DFT results

Q: What does HSEsol give for Na2Si2O5 (P4/mmm) (-0.5% (100) biaxial strain)?
A: The calculated E_g (direct) is 4.322 eV.

Task: estimate the vdW-DF result for W3MoSe8 (Pmm2) ((010) plane strained biaxially by +1.5%, remaining dimensions unchanged).
Answer: calculated energy gap 0.84 eV

Task: estimate the DFT-PBE result for zinc-blende LiCl (remark: without LO-TO splitting).
Answer: highest phonon wavenumber at q = 0 (without LO–TO splitting) 306 cm-1
Measurements on LiCl (Fm-3m) find a highest zone-centre phonon of 201 cm⁻¹ (film, far-infrared transmission).

Q: What does WC give for MnS (R-3m) ([0001] axis strained uniaxially by +0.8%)?
A: The calculated energy gap is 0.59 eV.

Task: estimate the MACE-MPA-0 (machine-learned potential) result for hcp Ru (P63/mmc) (-3.6% (11-20) biaxial strain).
Answer: lowest Γ-point phonon frequency excluding acoustic modes (imaginary reported as negative) 205.5 cm-1

Task: estimate the DFT-PBEsol result for Be4TeO7 (F-43m) (P = 6 GPa).
Answer: lowest Γ-point phonon frequency excluding acoustic modes (imaginary reported as negative) 147.5 cm-1, one-third of the trace of the high-frequency dielectric tensor 3.334, static refractive index n(0) averaged over directions 1.826 and signed birefringence (n_ε − n_ω) 0.000

Q: What does DFT-PBEsol give for ZrNbO4 (P21212) (remark: doubtful: a missing or small moment may come from starting with too little spin, or none)?
A: The electronic density of states near the Fermi level (within about 0.4 eV) is 0.482 states/eV per atom.

Q: What does MACE-MPA-0 (machine-learned potential) give for MgZn6O7 (Imm2)?
A: The B_0 is 128 GPa.